Calculations on Zn2SSe (P3m1) with GGA-PBEsol (remark: without LO-TO splitting) yield a highest zone-center phonon frequency of 304 cm-1.

With PET-OMat-S (machine-learned potential), we obtain for W3Ni (Pm-3m) (remark: without LO-TO splitting) a highest zone-center phonon frequency of 223 cm-1.

Experimentally, ZnSe (F-43m) has a highest zone-centre phonon of 205 cm⁻¹ (zinc blende, powder, 300 K, Raman scattering). Calculations on ZnSe with GGA-PBEsol (remark: without LO-TO splitting) yield a highest zone-center phonon frequency of 210 cm-1.

With GGA-PBEsol, we obtain for scheelite-type TcKO<sub>4</sub> (remark: without LO-TO splitting) a highest zone-center phonon frequency of 922 cm-1.

Calculations on VWGe4 (P4/mmm) with MACE-MPA-0 (machine-learned potential) (remark: without LO-TO splitting) yield a highest zone-center phonon frequency of 228 cm-1.

Experiment gives unstrained LuH2 (Fm-3m) a highest zone-centre phonon of 1200 cm⁻¹ (powder, Raman spectroscopy). Calculations on fluorite-type LuH<sub>2</sub> (Fm-3m) (+1.5% biaxial strain in the (001) plane) with vdW-DF-cx (remark: without LO-TO splitting) yield a highest zone-center phonon frequency of 1214 cm-1.

Experiment gives TiPbO3 (P4mm) a highest zone-centre phonon of 794 cm⁻¹ (tetragonal, single crystal, A1(LO3) mode, Raman). Calculations on TiPbO<sub>3</sub> (P4mm) with GGA-PBEsol (remark: without LO-TO splitting) yield a highest zone-center phonon frequency of 649 cm-1.

Measurements on BeSe (F-43m) find a highest zone-centre phonon of 501 cm⁻¹ (film, Raman scattering). With MACE-MPA-0+D3(BJ) (machine-learned potential), we obtain for zincblende BeSe (at 20 GPa) (remark: without LO-TO splitting) a highest zone-center phonon frequency of 590 cm-1.

As measured, SrF2 (fluorite, Fm-3m) at ambient pressure has a highest zone-centre phonon of 383 cm⁻¹ (300 K). With GGA-PBEsol, we obtain for cubic SrF2 (Fm-3m) (at 5 GPa) (remark: without LO-TO splitting) a highest zone-center phonon frequency of 313 cm-1.

Calculations on AlNaSi (P4/nmm) (at 2 GPa) with PET-OMAD-S (machine-learned potential) (remark: without LO-TO splitting) yield a highest zone-center phonon frequency of 406 cm-1.

In the lab, Pb0.5Sn0.5Te (alloy, cubic rocksalt, Fm-3m) shows a highest zone-centre phonon of 29.04 cm⁻¹ (5 K, inelastic neutron scattering). Calculations on SnPbTe<sub>2</sub> (R-3m) with GGA-PBEsol (remark: without LO-TO splitting) yield a highest zone-center phonon frequency of 110 cm-1.

Measurements on unstrained SrO (Fm-3m) find a highest zone-centre phonon of 224 cm⁻¹. Calculations on rock-salt SrO (Fm-3m) (-1% biaxial strain in the (111) plane) with GGA-PBEsol (remark: without LO-TO splitting) yield a highest zone-center phonon frequency of 215 cm-1.

Calculations on InAlPSb (P3m1) with PET-OMAD-S (machine-learned potential) (remark: without LO-TO splitting) yield a highest zone-center phonon frequency of 348 cm-1.

Calculations on Al<sub>3</sub>GaSb<sub>2</sub>As<sub>2</sub> (P-4m2) with GGA-PBEsol (remark: without LO-TO splitting) yield a highest zone-center phonon frequency of 354 cm-1.

Measurements on SnMg2 (Fm-3m) find a highest zone-centre phonon of 221 cm⁻¹ (antifluorite, ceramic, 300 K, Raman spectroscopy). Calculations on antifluorite SnMg<sub>2</sub> with r²SCAN (remark: without LO-TO splitting) yield a highest zone-center phonon frequency of 225 cm-1.

Calculations on ScCu (Pm-3m) (on the lattice of YCu) with PET-OMat-S (machine-learned potential) (remark: without LO-TO splitting) yield a highest zone-center phonon frequency of 119 cm-1.

Calculations on hcp Y with LDA (remark: without LO-TO splitting) yield a highest zone-center phonon frequency of 151 cm-1.

Calculations on rocksalt LaP with GGA-PBEsol (remark: without LO-TO splitting) yield a highest zone-center phonon frequency of 169 cm-1.

With GGA-PBEsol, we obtain for WMoCV (P3m1) (remark: without LO-TO splitting) a highest zone-center phonon frequency of 662 cm-1.

Calculations on Li<sub>2</sub>NaP (Fm-3m) with PET-OMat-S (machine-learned potential) (remark: without LO-TO splitting) yield a highest zone-center phonon frequency of 339 cm-1.

When unstrained MoP (P-6m2) is measured, the highest zone-centre phonon is 409 cm⁻¹ (single crystal, Raman at room temperature). Calculations on hexagonal MoP (-1.5% uniaxial strain along [11-20], other dimensions held) with GGA-PBEsol (remark: without LO-TO splitting) yield a highest zone-center phonon frequency of 423 cm-1.

Calculations on MoW<sub>2</sub> (I4/mmm) with GGA-PBEsol (remark: without LO-TO splitting) yield a highest zone-center phonon frequency of 247 cm-1.

In experiments on unstrained CoTiSb (half-Heusler, F-43m), the highest zone-centre phonon is 264 cm⁻¹ (300 K, Raman spectroscopy). With GGA-PBEsol, we obtain for half-Heusler CoTiSb (+2.4% biaxial strain in the (001) plane, other dimensions held) (remark: without LO-TO splitting) a highest zone-center phonon frequency of 247 cm-1.

With SevenNet-l3i5 (machine-learned potential), we obtain for Al<sub>2</sub>SnC<sub>2</sub> (P-3m1) (remark: without LO-TO splitting) a highest zone-center phonon frequency of 645 cm-1.

With PET-OMat-S (machine-learned potential), we obtain for AlB2-type ZrB<sub>2</sub> (-2.4% biaxial strain in the (11-20) plane) (remark: without LO-TO splitting) a highest zone-center phonon frequency of 815 cm-1.

With r²SCAN, we obtain for TiW3Al2C2 (P3m1) (remark: without LO-TO splitting) a highest zone-center phonon frequency of 690 cm-1.

Calculations on CuLi<sub>2</sub>Sb (F-43m) (-1% uniaxial strain along [111]) with GGA-PBEsol (remark: without LO-TO splitting) yield a highest zone-center phonon frequency of 379 cm-1.

Calculations on Sn<sub>3</sub>Au (Pm-3m) with GGA-PBEsol (remark: without LO-TO splitting) yield a highest zone-center phonon frequency of 122 cm-1.

Calculations on MgAuSn (P63mc) with r²SCAN (remark: without LO-TO splitting) yield a highest zone-center phonon frequency of 220 cm-1.

With PET-MAD-S 1.6 (machine-learned potential), we obtain for Al4P3As (P-4m2) (remark: without LO-TO splitting) a highest zone-center phonon frequency of 469 cm-1.

With PET-OMAD-S (machine-learned potential), we obtain for AlMgSi (P4/nmm) (remark: without LO-TO splitting) a highest zone-center phonon frequency of 344 cm-1.

Calculations on AlRu<sub>2</sub>Ta (P4/mmm) with GGA-PBEsol (remark: without LO-TO splitting) yield a highest zone-center phonon frequency of 326 cm-1.